Calculated properties

| Crystal | Space group | System | Theory | Remark | Result | lab value |
|---|---|---|---|---|---|---|
| TaIrCoAl | P4mm | - | DFT (PBEsol) | - | K$_0$ 243 GPa | - |
| CaMgAsBr | Pmm2, #25 | P = 1 GPa | r2SCANh | - | calculated lowest direct bandgap 2.228 eV | - |
| Pb$_5$CdS$_4$Se$_2$ | C2/m, #12 | - | DFT (PBE) | - | ΔE$_f$ -0.53 eV per atom | - |
| SnSi3 | P3m1 | - | DFT (r2SCAN) | - | density ρ 3.590 g/cm³; mean NN distance 2.437 Å; a 4.025 Å; c lattice constant 13.38 Å; Sn-site bond length averaged over the 4 nearest neighbours 2.544 Å | - |
| TaVO5 | P21/m | at 8 GPa | DFT (PBEsol) | - | a 3.836 Å; b-axis length 3.662 Å; c lattice constant 12.23 Å; density ρ 6.032 g/cm³; mean NN distance 1.790 Å; V-site bond length averaged over the 6 nearest neighbours 1.889 Å | - |
| TiMo | Cmmm, #65 | uniaxial strain ∥ [010]: -0.5% | DFT (PBE) | - | largest Ti–ligand distance in the first coordination shell 3.179 Å; mean lateral strain ε$_{lat}$ 0.190 % | - |
| EuMnO$_2$ | R$\bar{3}$m, #166 | - | DFT (PBE) | not the ground state | net magnetic moment μ 2.87 μB/atom | - |
| FeSi-type ruthenium monosilicide | P2$_1$3, #198 | uniaxial strain ∥ [111]: -3% | DFT (PBE) | - | strain energy per atom 13.23 meV per atom; stress along the uniaxial loading direction (positive for tension) -10.78 GPa | - |
| Pb2ZrNbO6 | Fm-3m | +1.6% biaxial strain in the (001) plane | DFT (PBEsol) | - | density ρ 8.238 g/cm³; mean NN distance 2.195 Å; shortest Zr nearest-neighbour distance 2.069 Å; largest Zr–ligand distance in the first coordination shell 2.125 Å; ε$_⊥$ (normal to the (001) plane) -0.951 % | - |
| CoNi$_3$Ge$_2$Si$_2$ | Pm, #6 | +4.5% (001) biaxial strain, out-of-plane dimension fixed | DFT (PBEsol) | - | mean NN distance 2.338 Å; shortest Co nearest-neighbour distance 2.271 Å; largest Co–ligand distance in the first coordination shell 2.997 Å | - |
| Co$_3$NiSi$_8$ | R$\bar{3}$m, #166 | +3% (0001) biaxial strain, out-of-plane dimension fixed | GFN1-xTB (tight binding) | - | strain energy per atom 24.03 meV per atom; average in-plane stress (tensile positive) 8.314 GPa | - |
| Sr2Pt2Cd | Immm | +4.5% shear strain between [100] and [010] | DFT (PBE) | - | density of states within about 0.2 eV of the Fermi energy 0.443 states/eV per atom | - |
| YSc$_2$AlN$_4$ | I4/mmm, #139 | uniaxial strain ∥ [100]: +3% | LAK | - | hole eff. mass (directional harmonic avg.) 0.414 m0 | - |
| NiSiBr$_6$ | P4/mmm, #123 | - | rev-vdW-DF2 | doubtful | electron spin polarization in an energy window around E$_F$ -14.52 %; max. atomic spin moment m$_s$ 0.255 Bohr magnetons | - |
| ZrTi3Si3Ge | Pm | +2.4% biaxial strain in the (001) plane | DFT (r2SCAN) | - | a 5.236 Å; b-axis length 3.788 Å; c lattice constant 6.567 Å; density ρ 4.994 g/cm³; mean NN distance 2.566 Å; shortest Zr nearest-neighbour distance 2.683 Å | - |
| PbSi$_5$ | P3m1, #156 | - | DFT-LDA | - | lowest optical phonon frequency at Γ (imaginary shown as negative) 58.28 cm⁻¹ | - |
| PbSn$_2$Se$_3$ | P$\bar{3}$m1, #164 | uniaxial strain ∥ [0001]: -4.5% | SevenNet-l3i5 (machine-learned potential) | - | lowest optical phonon frequency at Γ (imaginary shown as negative) -31.20 cm⁻¹ | - |
| Si$_3$P$_4$ | P31c, #159 | - | r2SCAN+D3(BJ) | doubtful: it includes the strain energy of another functional's geometry | ΔE$_f$ -0.03 eV per atom | - |
| Li$_4$Zn$_2$PbSn | R$\bar{3}$m, #166 | - | SevenNet-l3i5 (machine-learned potential) | - | V/N 17.5 Å³/atom | - |
| Pt$_4$Pd | R$\bar{3}$m, #166 | - | DFT (PBE) | - | lowest optical phonon frequency at Γ (imaginary shown as negative) 37.29 cm⁻¹ | - |
| Re$_3$S$_4$Cl | P$\bar{1}$, #2 | (001)-plane biaxial strain: +3% | PBE+D3(BJ) | - | V/N 20.8 Å³/atom | - |
| Y$_2$RuMnO$_6$ | Fm$\bar{3}$m, #225 | - | DFT (PBE) | - | net magnetic moment μ 0.39 μB/atom | - |
| MgCdZn2O4 | P3m1 | P3m1 order with 30% unlike pairs | DFT (PBE) | - | total energy with respect to the P3m1 configuration with 20% unlike-atom pairs -5.123 meV per atom | - |
| baddeleyite-type hafnium dioxide | - | P = 7.5 GPa | DFT (PBEsol) | - | calculated E$_{gap}$ 4.22 eV | HfO2 (monoclinic, P21/c) at ambient pressure: band gap 5.54 eV (single crystal, optical measurement quoted from earlier work) |